Simulation summary

PET-MAD-S 1.6 (machine-learned potential) predicts that ScInN2 (space group P-3m1, #164) has a formation energy of -1.1 eV/atom.

PBE+U predicts that K3CrV2O8 (space group P-3m1) has a lattice constant a of 5.728 Å and a lattice constant c of 7.543 Å.

PBEsol predicts that Bi2ScFeO6 (space group R3) (+3% biaxial strain in the (11-20) plane) has a volume of 13 Å³/atom.

PBEsol predicts that pyrite-type magnesium ditelluride (under biaxial strain of +1.5% in the (111) plane) (remark: doubtful) has a static dielectric constant of 15.

PBE gives HfZr2TiN4 (space group Imma) (Imma order with 46% unlike pairs) a volume of 11 Å³/atom.

PBEsol predicts that GeSi7C8 (space group P3m1) (+2% uniaxial strain along [0001], other dimensions held) has an electron effective mass of 0.36 m_e.

LAK gives W2Re2SeTe7 (space group P3m1, #156) (remark: doubtful: it includes the strain energy of another functional's geometry) a formation energy of 0.1 eV/atom.

MACE-MPA-0 (machine-learned potential) predicts that hcp scandium (space group P6_3/mmc, #194) (under biaxial strain of +1.5% in the (10-10) plane) has a lowest optical phonon at the zone centre (negative if imaginary) of 131.8 cm⁻¹.

PBE+D3(BJ) gives β-bismuth monoiodide a volume of 39 Å³/atom. In experiments on it, the volume is 39.78 Å³/atom (diffraction).

PBEsol gives orthorhombic barium orthosilicate (space group Pnma, #62) (under biaxial strain of -1.5% in the (010) plane) an energy relative to the unstrained cell of 3.884 meV/atom and a mean in-plane stress, positive in tension of -2.530 GPa.

PBEsol+D3 predicts that a free-standing 2D crystal of antimony trisulfide (under an in-plane biaxial strain of +0.5%) (remark: without LO-TO splitting) has a highest zone-center phonon of 292 cm-1.

HSE06@PBE gives ZnSiCS (space group P3m1, #156) (constrained to the CdSiCS lattice) a theoretical smallest direct gap of 1.557 eV.

WC gives Co2NiAl (space group Pmmm, #47) a density of states within about 0.2 eV of the Fermi level of 1.218 states/eV per atom, a mean Fermi velocity of 2.058 10⁵ m/s, a spin polarisation near the Fermi level of -64.96 % and a largest spin moment on one atom of 1.036 μB.

PET-OMat-S+D3(BJ) (machine-learned potential) gives InAsAlN3 (space group P2_1, #4) a lowest optical phonon at the zone centre (negative if imaginary) of 61.90 cm⁻¹.

r2SCAN predicts that zinc-blende indium nitride has a Vickers hardness (empirical estimate) of 8.332 GPa, a longitudinal speed of sound in a polycrystal of 5.580 km/s, a transverse speed of sound in a polycrystal of 2.844 km/s and an elastic Debye temperature of 379.1 K. In experiments on InN (P63mc), the Debye temperature is 660 K (298 K). In experiments on InN (wurtzite, P63mc), the Knoop hardness is 1140 kgf/mm².

HSE06 predicts that a free-standing 2D crystal of WZrS4 has a theoretical band gap of 0.0 eV.